Computed values

[rigid-ion Morse (force field)] ilmenite-type MgGeO3 [R-3], -1% uniaxial strain along [0001]: total energy per atom referenced to zero strain = 0.855 meV atom⁻¹, longitudinal stress in uniaxial tension (+) or compression (−) = -2.776 GPa
[BLYP] TiNb3W3Al [R3]: calculated energy gap = 0.00 eV
[HISS] TiAg2Al [P4/mmm], on the lattice of TiCu2Al: calculated energy gap = 0.00 eV
[DFT (r2SCAN)] ordered Ta0.5Nb0.5C [P2/m], P2/m site ordering: mean density of states in a window of roughly ±0.4 eV centred on E_F = 0.322 states/eV per atom
[Tersoff (force field)] SiO2 [P212121], +0.5% biaxial strain in the (001) plane: volume per atom = 15.4 Å^3/atom [observed: unstrained SiO2 (P212121): volume = 15.57 Å³/atom (diffraction)]
[BEEF-vdW] MgPbSe2 [P4/mmm]: ΔH_f = -0.78 eV/atom
[DFT-PBEsol] Zr6CN4O [C2], -3% (001) biaxial strain: calculated energy gap = 0.00 eV
[DFT (r2SCAN)] VRe [P2_1/m], [010]–[100] shear strain: +4.5%: average nearest-neighbor distance = 2.561 Å, shortest Re–neighbor distance in the first coordination shell = 2.561 Å, longest Re–X distance (X = first-shell neighbor) = 3.097 Å
[DFT (r2SCAN)] Fe2Ni [Immm] (remark: doubtful: it relaxed to a cell whose proportions differ from the given one's by over 8%): volume per atom = 11.5 Å^3/atom
[DFT (r2SCAN)] Pb2CdSTe2 [I4/mmm]: cell length a = 4.563 Å, cell parameter along the c axis = 18.10 Å, ρ = 7.173 g/cm3, average nearest-neighbor distance = 2.755 Å
[DFT-PBEsol] CoPt4 [I4/mmm], moments aligned ferromagnetically: volume per atom = 14.2 Å^3/atom
[DFT (r2SCAN)] La2TiN2Se2 [I4/mmm]: cell length a = 4.131 Å, cell parameter along the c axis = 15.47 Å, ρ = 6.436 g/cm3, average nearest-neighbor distance = 2.425 Å
[AM05+U] AmO2 [P4_2/mnm]: magnetic moment per atom = 1.67 μB per atom
[r2SCAN+D3(BJ)] ZrPtS4 [P2/m], +2% biaxial strain in the (100) plane: volume per atom = 21.0 Å^3/atom
[QSGW] rock-salt YN [Fm-3m], +1.6% biaxial strain in the (110) plane, other dimensions held: calculated direct band gap = 1.907 eV [observed: unstrained YN (Fm-3m): smallest direct gap = 1.45 eV (powder, optical absorption edge)]
[PET-MAD-S 1.6 (machine-learned potential)] Cs2SnCl2At2 [I4/mmm] (remark: without LO-TO splitting): highest Γ-point phonon frequency = 109 cm⁻¹